{"formula": "B₆InP₇", "sg": "Fmm2", "xc": "PBE+D3", "DOS within ~0.4 eV of EF [states/eV per atom]": 0.055}
{"formula": "HfPtTe₄", "sg": "P2/m", "xc": "rSCAN", "remark": "doubtful: it includes the strain energy of another functional's geometry", "ΔHf [eV per atom]": -0.56}
{"formula": "MgW", "sg": "Cmmm", "case": "-1% biaxial strain in the (010) plane", "xc": "PBEsol", "calculated bandgap energy [eV]": 0.00}
{"formula": "AsB₄N₂P", "sg": "P1", "case": "+1% uniaxial strain along [001]", "xc": "GFN1-xTB (tight binding)", "DOS within ~0.2 eV of EF [states/eV per atom]": 0.216, "energy difference ΔE with respect to the unstrained lattice [meV/atom]": 0.579, "tension-positive uniaxial stress [GPa]": 1.787}
{"formula": "SiTi", "sg": "Cmmm", "case": "started as Amm2", "xc": "LDA", "V/N [Å3/atom]": 13.8}
{"formula": "In3Te2S", "sg": "P-3m1", "case": "-1.5% biaxial strain in the (0001) plane", "xc": "PBE", "DOS within ~0.2 eV of EF [states/eV per atom]": 0.428, "energy difference ΔE with respect to the unstrained lattice [meV/atom]": 2.268, "mean in-plane stress σ∥ (positive = tensile) [GPa]": -0.947}
{"formula": "MgMnSSe", "sg": "Pmm2", "xc": "LDA", "remark": "not the ground state", "net magnetic moment μ [Bohr magnetons per atom]": 1.25}
{"formula": "ordered Ge₀.₂₅Si₀.₇₅", "sg": "R3m", "case": "-1.5% biaxial strain in the (0001) plane", "xc": "Tersoff (force field)", "remark": "without LO-TO splitting", "highest-frequency Γ mode without LO–TO splitting [cm^-1]": 536, "measured": "Ge0.25Si0.75 (diamond-type random alloy, Fd-3m): highest zone-centre phonon 502 cm⁻¹ (film, 300 K, Raman scattering)"}
{"formula": "luzonite-type In₀.₇₅Ga₀.₂₅As", "sg": "P4̄3m", "xc": "HSE06", "calculated bandgap energy [eV]": 0.63, "measured": "In0.75Ga0.25As (alloy, F-43m): band gap 0.57 eV (13 K, photoluminescence)"}
{"formula": "Li2GaAlO4", "sg": "Pc", "case": "+2% biaxial strain in the (001) plane", "xc": "MACE-MPA-0+D3(BJ) (machine-learned potential)", "energy difference ΔE with respect to the unstrained lattice [meV/atom]": 4.594, "mean in-plane stress σ∥ (positive = tensile) [GPa]": 3.410}
{"formula": "HfO₈Si₂Sn", "sg": "I4̄m2", "case": "-2.4% biaxial strain in the (001) plane", "xc": "MACE-MPA-0 (machine-learned potential)", "remark": "without LO-TO splitting", "highest-frequency Γ mode without LO–TO splitting [cm^-1]": 1005}
{"formula": "ordered PbS₀.₂Te₀.₈", "sg": "I4/mmm", "case": "+1% biaxial strain in the (001) plane", "xc": "PBEsol", "hole eff. mass (directional harmonic avg.) [m_e]": 0.118, "energy difference ΔE with respect to the unstrained lattice [meV/atom]": 2.445, "mean in-plane stress σ∥ (positive = tensile) [GPa]": 1.217}